Computed values

crystal, space group, case, method, remark, theoretical band-gap energy [eV], expt.
monoclinic Sr₂Ca₄TeSe₅, "C2, no. 5", "+3.38% shear, axes [100] and [010]", HSE06, -, 2.77, -
zincblende MgTe, -, "-3% biaxial strain in (111), no Poisson relaxation", PBEsol, -, 2.48, unstrained MgTe (F-43m): band gap 3.6 eV
trigonal AlInWO₆, "P312, no. 149", -, HSE12+SOC, -, 4.11, -
rhombohedral Al₅As₂Sb₃, "R3̄m, no. 166", -, HSE06, -, 0.00, -
triclinic CaAuF₅, "P1̄, no. 2", +0.5% equibiaxial strain in (001), vdW-DF-cx, -, 2.41, -
orthorhombic Ta₂Ni₂Sn, "Cmmm, no. 65", -, HSE06, -, 0.00, -
hexagonal CaAuSb, "P6₃mc, no. 186", "+2.4% [11̄00] uniaxial strain, lateral dimensions fixed", GAM, doubtful, 0.00, -
hexagonal LaAgSb, "P6₃/mmc, no. 194", -, HSE06, -, 0.00, -
AlB2-type ZrB₂, "P6/mmm, no. 191", -, HSE06, -, 0.00, -
tetragonal Bi₂OS₂, "P4/nmm, no. 129", -, LDA, -, 0.90, "band gap 0.99 eV (tetragonal layered, CeOBiS2 type, powder, diffuse reflectance)"
monoclinic Au₂MgSiO₄, "C2/m, no. 12", -, r2SCAN, -, 0.51, -
PtPdPb4, P4/mmm, -, HISS, -, 0.00, -